DFT results

r2SCAN run on orthorhombic lutetium tantalum oxide (LuTa3O9) [Pnma] finished: lowest optical phonon at the zone centre (negative if imaginary) = 41.54 cm⁻¹, mean electronic relative permittivity = 5.120, long-wavelength refractive index (mean over directions) = 2.263
PBEsol+DMFT run on Heusler Co2MnGe, +2% (111) biaxial strain, out-of-plane dimension fixed finished: largest lasting moment of a d shell in the paramagnet = 3.450 μB, largest instantaneous moment of a d shell = 3.621 μB
TASK run on triclinic C20H10N2 [P-1], under an applied pressure of 2 GPa finished: calculated band gap = 0.98 eV
PBEsol run on monoclinic lutetium carbide (LuC2) [C2/c] finished: mean distance from the Lu site to its 10 nearest neighbours = 2.547 Å
PBEsol run on tetragonal lanthanum lutetium vanadium oxide (LaLuV2O8) [I-4m2], under biaxial strain of -1.6% in the (100) plane (remark: doubtful) finished: hole mass (harmonic mean over directions) = 1.465 m_e
MACE-MPA-0 (machine-learned potential) run on tetragonal Na2CsOCl [P4/mbm] finished: shear modulus (Hill average) = 13.97 GPa, Young's modulus (Hill average) = 36.18 GPa, elastic constant C11 = 72.24 GPa, elastic constant C12 = 14.46 GPa, elastic constant C13 = 8.94 GPa, elastic constant C33 = 57.22 GPa
LDA run on tetragonal potassium barium tantalum oxide (K2BaTa2O7) [I4/mmm], in the K2SrTa2O7 lattice finished: calculated smallest direct gap = 2.387 eV
PBEsol run on orthorhombic strontium lithium gold phosphide (Sr2LiAuP2) [Pmm2] (remark: without LO-TO splitting) finished: highest zone-center phonon = 450 cm-1
r2SCAN+D3(BJ) run on cubic AsTe [Fm-3m], +1% [001] uniaxial strain, lateral dimensions fixed finished: density of states within about 0.2 eV of the Fermi level = 0.474 states/eV per atom, mean Fermi velocity = 15.95 10⁵ m/s, energy relative to the unstrained cell = 1.038 meV/atom, uniaxial stress, positive in tension = 1.453 GPa
PBEsol run on rhombohedral LuNi4Ga2Al intermetallic [R-3m] finished: lowest optical phonon at the zone centre (negative if imaginary) = 90.86 cm⁻¹
evGW0@r2SCAN run on rhombohedral magnesium mercury zinc telluride (MgHg2ZnTe4) [R3m] finished: calculated smallest direct gap = 1.063 eV
PBEsol run on monoclinic Fe5Pt3 intermetallic [C2/m] finished: volume = 13.0 Å³/atom
rVV10 run on LaVMnP2 [I-4m2] (remark: doubtful) finished: lowest optical phonon at the zone centre (negative if imaginary) = 103.8 cm⁻¹
r2SCAN run on YTeCl, 2D form, in the BiTeCl lattice (remark: doubtful) finished: ionization potential = 6.53 eV
HSE06 run on cubic LiHfIrSn intermetallic [F-43m] (remark: without LO-TO splitting) finished: highest zone-center phonon = 390 cm-1
PBEsol run on NiCuAl4 [C2/m] finished: density of states within about 0.2 eV of the Fermi level = 0.411 states/eV per atom
rMS-RPBEl run on monoclinic gold chloride (AuCl3) [P21/c], under biaxial strain of +2.25% in the (001) plane finished: median energy of the optical transitions = 4.813 eV
TASK run on CBr4N2S3 [Pna21], at 3 GPa finished: hole mass (harmonic mean over directions) = 2.156 m_e
EAM (force field) run on L10 PtCo [P4/mmm], uniaxial strain ε = +1% along [001] finished: volume = 12.9 Å³/atom [measured: unstrained PtCo (P4/mmm): volume 13.34 Å³/atom (diffraction)]
PBEsol run on orthorhombic Mo4Cu3 intermetallic [Fmmm], uniaxial strain ε = +2.4% along [001] finished: volume = 13.8 Å³/atom
PBEsol run on trigonal Al3P2As [P3m1], under an applied pressure of 1 GPa finished: lowest optical phonon at the zone centre (negative if imaginary) = 72.99 cm⁻¹, mean electronic relative permittivity = 8.672, long-wavelength refractive index (mean over directions) = 2.945, birefringence (extraordinary less ordinary index) = -0.001
PBEsol run on Ti5Ge [Cmmm] finished: volume = 15.9 Å³/atom
PBEsol run on As2TeO6 [Aea2] (remark: doubtful) finished: hole mass (harmonic mean over directions) = 2.039 m_e
PET-MAD-S 1.6 (machine-learned potential) run on rhombohedral Hg7S6Te [R-3m] finished: volume = 22.2 Å³/atom
WC run on CuGaSi2O6 [R3] finished: calculated band gap = 0.20 eV
HISS run on rhombohedral CuSnBi intermetallic [R-3m], under an applied pressure of 1.5 GPa finished: calculated band gap = 0.00 eV
TM run on rhombohedral Zn3Pb2S4Se [R3m] (remark: doubtful: it includes the strain energy of another functional's geometry) finished: formation energy = -0.53 eV/atom
AK13 run on high-temperature hexagonal Al2BaO4, uniaxial strain ε = +2.4% along [0001] finished: electron effective mass = 1.74 m_e
r2SCAN run on tetragonal potassium barium platinum oxide (K2BaPtO4) [I-4m2], under biaxial strain of -1% in the (001) plane finished: lattice constant a = 6.237 Å, lattice constant c = 7.048 Å, density = 5.749 g/cm³, mean distance to the nearest neighbour = 2.222 Å, shortest distance from K to its first shell of neighbours = 2.488 Å, longest distance from K to its first shell of neighbours = 2.837 Å
r2SCAN run on monoclinic yttrium scandium nitride (YScN2) [C2], under biaxial strain of -1% in the (010) plane finished: longest distance from Y to its first shell of neighbours = 2.420 Å, strain normal to the (010) plane = 0.505 %
optB88-vdW+SOC run on monoclinic Co3IrNi2 intermetallic [P2/m] finished: calculated band gap = 0.00 eV
PBEsol run on tetragonal WPd8 intermetallic [I4/mmm] finished: density of states within about 0.2 eV of the Fermi level = 0.769 states/eV per atom, shear modulus (Hill average) = 82.06 GPa, Young's modulus (Hill average) = 219.2 GPa, elastic constant C11 = 350.0 GPa, elastic constant C12 = 128.4 GPa, elastic constant C13 = 188.9 GPa